First-principles data

Task: estimate the SevenNet-l3i5 (machine-learned potential) result for NiZnInSb [P3m1] (+1.5% biaxial strain in the (0001) plane).
Answer: average volume per atom 20 Å3/atom

Task: estimate the MACE-MPA-0 (machine-learned potential) result for Fe5Co4Ni [P4/mmm].
Answer: ΔEf 0.0 eV per atom

Task: estimate the r2SCAN meta-GGA result for Mg3Se2Te [P3m1].
Answer: calculated minimum direct band gap 2.275 eV

Q: What does DFT-LDA give for Ga2TeSe [P-3m1] (remark: doubtful: it includes the strain energy of another functional's geometry)?
A: The ΔEf is -0.4 eV per atom.

Q: What does GGA-PBE give for MnFeCo2Ni4 [Pmm2]?
A: The net magnetization is 1.4 μB per atom.

Task: estimate the HSE06@PBE result for CdZnS2 [R3m] (-0.5% biaxial strain in the (10-10) plane).
Answer: calculated minimum direct band gap 2.386 eV

Q: What does GGA-PBEsol give for TiCo [R-3m]?
A: The near-Fermi-level density of states (DOS, window half-width ≈ 0.2 eV) is 1.021 states/eV per atom, the average band velocity magnitude at EF is 3.747 10⁵ m/s and the total-energy difference E − E_P-6m2 is -52.63 meV atom⁻¹.

Task: estimate the GGA-PBEsol result for Ca3Cu2O4Cl2 [I4/mmm] (-1.2% uniaxial strain along [001]).
Answer: near-Fermi-level density of states (DOS, window half-width ≈ 0.4 eV) 0.143 states/eV per atom, E(ε) − E(0) 0.385 meV atom⁻¹ and uniaxial stress (+ tensile, − compressive) -0.803 GPa

Q: What does r2SCAN meta-GGA give for La7Ni3 [P6_3mc]?
A: The ΔEf is -0.2 eV per atom.

Q: What does GGA-PBEsol give for Hg2Zn4Se3Te3 [P3m1] (+4.5% shear strain between [11-20] and [0001])?
A: The lowest zone-center optical phonon frequency (negative if imaginary) is 18.83 1/cm.

Task: estimate the r2SCAN meta-GGA result for Cd2HfO4 [Pbam].
Answer: lowest zone-center optical phonon frequency (negative if imaginary) 63.06 1/cm

Task: estimate the GGA-PBE result for W2B [I4/mcm] (-3% biaxial strain in the (001) plane).
Answer: average volume per atom 12 Å3/atom
Experimentally, unstrained W2B (I4/mcm) has a volume of 12.26 Å³/atom (diffraction).

Q: What does PBEsol+D3(BJ) give for zinc-blende InP [F-43m] (+1% biaxial strain in the (001) plane)?
A: The lowest zone-center optical phonon frequency (negative if imaginary) is 305.5 1/cm.

Task: estimate the r²SCAN+D4 result for GaAlAs2 [P3m1].
Answer: c33 173.0 GPa, c44 35.87 GPa, Poisson's ratio from the Hill-averaged bulk and shear moduli 0.255, empirical-model Hv 6.822 GPa, longitudinal sound speed in the polycrystalline material 5.501 km s⁻¹ and isotropic aggregate VS 3.157 km s⁻¹

Q: What does GGA-PBE give for RuFe2Pd [P4/mmm] (at 8 GPa) (remark: doubtful)?
A: The net magnetization is 0.0 μB per atom.

Task: estimate the r2SCAN meta-GGA result for Hf3Si3N8 [C2].
Answer: ΔEf -1.5 eV per atom

Q: What does GGA-PBEsol give for CoPt2Ni [P3m1] (-1.5% biaxial strain in the (0001) plane)?
A: The length of lattice vector a is 2.624 angstrom, the c is 8.629 angstrom, the theoretical density is 16.39 g/cc, the average nearest-neighbour interatomic distance is 2.510 angstrom, the shortest center-to-vertex distance in the Pt coordination polyhedron is 2.605 angstrom and the maximum first-shell Pt–neighbour separation r_max is 2.914 angstrom.

Task: estimate the revPBE result for Lu2Ru3Si5 [Ibam].
Answer: ΔEf -0.8 eV per atom

Q: What does GGA-PBE give for Fe3O5 [Amm2]?
A: The net magnetization is 0.8 μB per atom.

Q: What does LAK give for CdZn3O4 [P3m1] (+1.5% biaxial strain in the (0001) plane) (remark: doubtful: it includes the strain energy of another functional's geometry)?
A: The E(ε) − E(0) is -5.113 meV atom⁻¹.

Task: estimate the HSE06@PBE result for LaYAl2O6 [I-42m] (-1% biaxial strain in the (001) plane).
Answer: calculated minimum direct band gap 5.347 eV

Q: What does MACE-MPA-0 (machine-learned potential) give for tetragonal perovskite RbTaO3?
A: The total-energy difference E − E_Amm2 is 0.18 meV atom⁻¹.

Q: What does SevenNet-0 (machine-learned potential) give for AgAuSn8 [C222] (remark: doubtful: it relaxed to a cell whose proportions differ from the given one's by over 8%; without LO-TO splitting)?
A: The highest Γ-point phonon frequency is 112 1/cm.

Q: What does WC give for Pb3STe2 [P-3m1]?
A: The G_Hill is 28.52 GPa, the Young's modulus (Voigt–Reuss–Hill average) is 71.99 GPa, the c11 is 87.51 GPa, the c12 is 25.62 GPa and the c13 is 39.61 GPa.

Task: estimate the LAK result for Ti2TaVSi8 [C222].
Answer: near-Fermi-level density of states (DOS, window half-width ≈ 0.4 eV) 0.287 states/eV per atom

Task: estimate the GGA-PBE result for Co2Ni3Si10 [C2/m] (-1% biaxial strain in the (001) plane).
Answer: average volume per atom 13 Å3/atom

Task: estimate the PET-OMat-S (machine-learned potential) result for PbSi5N8 [Pm].
Answer: average volume per atom 12 Å3/atom

Q: What does DFT-LDA give for trigonal Se [P3221] (+6.75% shear strain between [1-100] and [0001]) (remark: doubtful: the gap is so narrow that the bands may be inverted)?
A: The direction-averaged hole mass mh (harmonic mean) is 0.168 mₑ.
As measured, unstrained Se (trigonal, P3121) has a hole mass of 1.4 m_e (density-of-states).

Q: What does HSE06@PBE give for SiGeO4 [Cmmm]?
A: The calculated minimum direct band gap is 5.373 eV.

Q: What does MACE-MPA-0 (machine-learned potential) give for Bi2InGaO6 [R3] (remark: without LO-TO splitting)?
A: The highest Γ-point phonon frequency is 548 1/cm.

Q: What does BLYP give for CoNi2B3 [Amm2]?
A: The calculated band gap is 0.0 eV.

Q: What does PET-OMat-S (machine-learned potential) give for IrPdCo2Ge4 [Pm]?
A: The lowest zone-center optical phonon frequency (negative if imaginary) is 80.54 1/cm.